DFT results

* BaCaSbBr in R-3m, rhombohedral: LDA effective mass of electrons 0.65 m₀
* Ca$_6$Te$_2$Se$_3$ in C2/m, monoclinic: LDA lowest optical phonon frequency at Γ (imaginary shown as negative) 70.55 cm^-1
* TaSiC$_2$ in R3m, rhombohedral: PBEsol (remark: without LO-TO splitting) top zone-centre optical mode 721 cm^-1
* RbLiMgS$_2$ in I-4m2, tetragonal: PBEsol bulk elastic modulus 27 GPa
* MgPd$_5$ in Cmmm, orthorhombic, external pressure of 3 GPa: EAM (force field) (remark: without LO-TO splitting) top zone-centre optical mode 360 cm^-1
* ordered PbSi$_{0.5}$Ge$_{1.5}$ in P3m1, trigonal: HSE03 V/N 28 Å3/atom
* ordered InP$_{0.6}$Sb$_{0.4}$ in I-4m2, tetragonal: r2SCAN+D4 (remark: doubtful: the gap is so narrow that the bands may be inverted) directionally averaged hole effective mass (harmonic mean) 0.073 m₀
* L21 GdPd$_2$In: BEEF-vdW V/N 21 Å3/atom [experimental value: volume = 19.27 Å³/atom (diffraction)]
* Ta$_2$RhAl$_3$ in P6$_3$/mmc, hexagonal: SevenNet-l3i5 (machine-learned potential) Hill shear modulus 59.29 GPa, E$_{Hill}$ 158.8 GPa, elastic tensor component C$_{11}$ 240.0 GPa, elastic tensor component C$_{12}$ 123.3 GPa, elastic tensor component C$_{13}$ 118.9 GPa, elastic tensor component C$_{33}$ 277.0 GPa
* Na$_2$HfTeO$_6$ in R-3, rhombohedral: CAM-B3LYP+SOC lowest optical phonon frequency at Γ (imaginary shown as negative) 68.18 cm^-1
* ordered Mg$_{0.5}$Zn$_{0.5}$O in Cmmm, orthorhombic, +1.5% (001) biaxial strain: PBEsol calculated bandgap 1.9 eV [experimental value: Mg0.5Zn0.5O (alloy): band gap = 4.5 eV (film, metastable solid solution)]
* K$_2$CaCl$_4$ in C2/m, monoclinic: r2SCAN formation energy per atom -2.5 eV per atom
* rhombohedral Bi in R-3m, rhombohedral, -1.5% uniaxial strain parallel to [1-100]: r2SCAN lowest optical phonon frequency at Γ (imaginary shown as negative) 88.34 cm^-1
* NaSc2NbO6 in R3: EV93 directionally averaged hole effective mass (harmonic mean) 2.658 m₀
* W2RuAl3 in P63/mmc: PBEsol+DMFT calculated bandgap 0.0 eV
* Zr3CN in R32: LAK mean density of states in a window of roughly ±0.2 eV centred on E$_F$ 0.715 states/eV per atom
* Hg$_2$ZnSeTe$_2$ in Imm2, orthorhombic, -2.4% uniaxial strain parallel to [100]: r2SCAN+D3(BJ)+SOC V/N 30 Å3/atom
* Ca2SbBr in P4/mmm: PBEsol elastic tensor component C$_{44}$ 15.96 GPa, Hill-averaged Poisson ratio 0.245, aggregate compressional wave velocity V$_P$ 4.074 km/s, polycrystalline transverse sound velocity 2.368 km/s, Debye temperature Θ$_D$ from the average sound velocity 252.6 K
* rock-salt HfN in Fm-3m, +0.8% uniaxial strain along [111]: PBEsol calculated bandgap 0.0 eV [experimental value: unstrained HfN (Fm-3m): band gap = 0 eV (a metal, no gap)]
* Ba2AuAs in Fm-3m: r2SCAN calculated smallest direct gap 1.115 eV
* MoGaB$_4$ in P6/mmm, hexagonal: HSE06 calculated bandgap 0.0 eV
* Cs4Br3I in Cmmm: PET-MAD-S 1.6 (machine-learned potential) V/N 51 Å3/atom
* CoMn in Pm-3m: PBEsol V/N 11 Å3/atom
* IrPb in Cmcm, orthorhombic: HSE06 mean density of states in a window of roughly ±0.4 eV centred on E$_F$ 0.358 states/eV per atom, largest normal-mode wavenumber at the simulation cell's Brillouin-zone center 171.4 cm^-1
* CrB-type YGe in Cmcm, orthorhombic, strained +3.6% in shear between [010] and [100]: HSE06 (remark: without LO-TO splitting) top zone-centre optical mode 213 cm^-1
* B20 CoSi in P2$_1$3, cubic: vdW-DF2 lowest optical phonon frequency at Γ (imaginary shown as negative) 144.9 cm^-1
* ordered AlAs$_{0.2}$Sb$_{0.8}$ in R3m, rhombohedral, external pressure of 3 GPa: r2SCAN calculated bandgap 1.0 eV
* KIrS2 in R3m: SCAN formation energy per atom -0.9 eV per atom
* Hf3Se4Te2 in P-3m1: rVV10 elastic tensor component C$_{33}$ 41.71 GPa, elastic tensor component C$_{44}$ 11.14 GPa, Hill-averaged Poisson ratio 0.238
* ordered PtSSe$_{0.5}$Te$_{0.5}$ in Pm, monoclinic, strained +0.75% in shear between [010] and [100]: r2SCAN+D3(BJ) lowest optical phonon frequency at Γ (imaginary shown as negative) 98.37 cm^-1
* LiICl$_2$ in R-3m, rhombohedral: r2SCAN (remark: doubtful: it relaxed to a cell whose proportions differ from the given one's by over 8%) lowest optical phonon frequency at Γ (imaginary shown as negative) -141.0 cm^-1
* ordered Cd$_{0.6}$Hg$_{0.4}$Te in R3m, rhombohedral: r2SCAN lowest optical phonon frequency at Γ (imaginary shown as negative) 17.47 cm^-1